LiScS2 (R-3m), Cl_S defect, 1 in every 14 substituted by DFT (PBE) → a 3.690 Å, unit-cell parameter c 18.28 Å, mean dopant-site bond length (CN = 6) 2.776 Å, volume change per atom -0.171 %
Mg2PBr (R3m), (11-20) surface, 8.5 Å slab by HSE06@PBE → calculated E_gap 1.94 eV
PbO-type FeTe, ultrathin sheet, layer count 2 by DFT-LDA → density of states within about 0.2 eV of the Fermi energy 0.821 states/eV per atom, near-EF spin polarization -4.07 %, largest local spin magnetic moment μ_spin 1.904 Bohr magnetons
TiTaSi4 (F222) by DFT (PBE) → density of states within about 0.4 eV of the Fermi energy 0.284 states/eV per atom
CsRbO2 (Imm2) by RPBE → average volume per atom 27.5 A^3/atom
WMoS3Se (Cm), ultrathin sheet, 1-layer by PBE+D3(BJ) (remark: doubtful) → conduction band minimum below the vacuum level 3.65 eV
vysotskite (PdS) (P42/m), Au substituting for Pd (site 3 of 3), 12.5% Au by DFT (PBE) → a 6.551 Å, unit-cell parameter c 6.680 Å, mean dopant-site bond length (CN = 4) 2.397 Å, volume change per atom 1.524 %
MgCdSSe (Pmm2) by r²SCAN+rVV10 → effective mass of electrons 0.20 m_e
Mo2SSe2Te (P3m1), neutral Te-on-Se antisite (site 1 of 2), 24-atom cell by PBE+D3(BJ) → avg. 1NN radial relaxation around the defect (+ outward, − inward) 0.043 Å, maximum change in position of a host atom 0.045 Å
CaNi2As2 (I4/mmm) by DFT (PBE) → formation enthalpy -0.65 eV atom⁻¹
Ag2CO3 (P21/m), (001) surface, 15.0 Å slab by DFT (r2SCAN) → ionization potential (IP) 6.34 eV
TiOCl (Pmmn), ultrathin sheet, 1-layer by PBE+D3(BJ) (remark: doubtful) → cleaving energy 0.31 J/m2
NiAl (R-3m), (10-10) surface, 4.7 Å film by DFT (PBE) → work function 4.16 eV [expt.: NiAl (Pm-3m): work function = 4.8 eV (single crystal, (110) face)]
In2Al2PAs3 (Cm), (010) surface, 8.2 Å slab by DFT-LDA → conduction band minimum below the vacuum level 4.17 eV
Sn4SiGe3 (P3m1), (0001) biaxial strain ε∥ = +3%, ordered-cell indexing by DFT (r2SCAN) → density of states within about 0.4 eV of the Fermi energy 0.105 states/eV per atom
YGaO3 (R-3c) by PW91 → formation enthalpy -2.69 eV atom⁻¹
GeHfO4 (P63mc) by DFT (r2SCAN) → average volume per atom 25.1 A^3/atom [expt.: GeHfO4 (I41/a): volume = 10.34 Å³/atom (diffraction)]
BiSb3TeSe5, ultrathin sheet by PET-OMat-S+D3(BJ) (machine-learned potential) → mixing energy relative to isostructural BiSb3Te6 and BiSb3Se6 sheets 19.68 meV atom⁻¹
TiIrO4 (P-421m), Vac_Ir^{×} defect, vs. pure elements, 24 atoms/cell by vdW-DF-cx (remark: doubtful: it includes the strain energy of another functional's geometry) → E_f 3.47 eV
rock-salt LiH, (110) surface, 12.6 Å slab by MACE-MPA-0 (machine-learned potential) → specific surface energy 0.92 J/m2
Li3Al2GaO6 (P31m), (10-10) surface, 9.3 Å slab by DFT (PBE) → mean nearest-neighbor separation 1.782 Å, film thickness measured between the outermost atomic centers 8.241 Å, shortest interatomic contact 1.666 Å
GaAlP2 (R3m), P_Al^{×} defect, 28 atoms per supercell by DFT (PBEsol) → avg. 1NN radial relaxation around the defect (+ outward, − inward) 0.031 Å, maximum change in position of a host atom 0.073 Å
W3MoS8 (P-6m2), Ta_W defect (site 1 of 2), 11.1% Ta-doped by PBE+D3(BJ) → a 3.167 Å, unit-cell parameter c 24.03 Å, mean dopant-site bond length (CN = 6) 2.438 Å, volume change per atom 0.172 %
Sc3AlN4 (Pm-3m), Li_i^{×} defect, vs. pure elements, 32 atoms/cell by PET-OMAD-S (machine-learned potential) → E_f 2.26 eV
B11 ZrAg, (110) surface, 7.3 Å slab by DFT (r2SCAN) → density of states within about 0.2 eV of the Fermi energy 0.857 states/eV per atom
Nb2AsP (Imm2), (010) surface, 3.4 Å film by DFT (PBEsol) → conduction band minimum below the vacuum level 4.86 eV
zinc-blende BP (F-43m) by DFT (PBE) → a 4.547 Å, volumetric mass density 2.953 g/cc, mean nearest-neighbor separation 1.969 Å, shortest interatomic contact 1.969 Å [expt.: a = 4.536 Å (zinc blende, powder, X-ray diffraction), density = 2.9 g/cm³]
Zr3MoC4 (R-3m), B_C defect (next to 3 Mo and 3 Zr), 6.25% B-doped by DFT (r2SCAN) → density of states within about 0.4 eV of the Fermi energy 0.236 states/eV per atom
Ti3CN2 (P-3m1), C_i^{×} defect, 24 atoms per supercell by DFT (PBEsol) → density of states within about 0.4 eV of the Fermi energy 0.359 states/eV per atom
RuAl2 (I4/mmm), neutral Ru-on-Al antisite, 27-atom cell, Al-rich by rev-vdW-DF2 (remark: doubtful: it includes the strain energy of another functional's geometry) → E_f 3.71 eV
GeBiSbSe4 (R3m) by r²SCAN+rVV10 → hole effective mass mh* harmonically averaged over directions 0.265 m_e
Pd4Te3SeS4 (P1) by HSEsol (remark: doubtful: it includes the strain energy of another functional's geometry) → alloy formation enthalpy from the Pca21 parent compounds PdSeS and PdTeS -25.17 meV atom⁻¹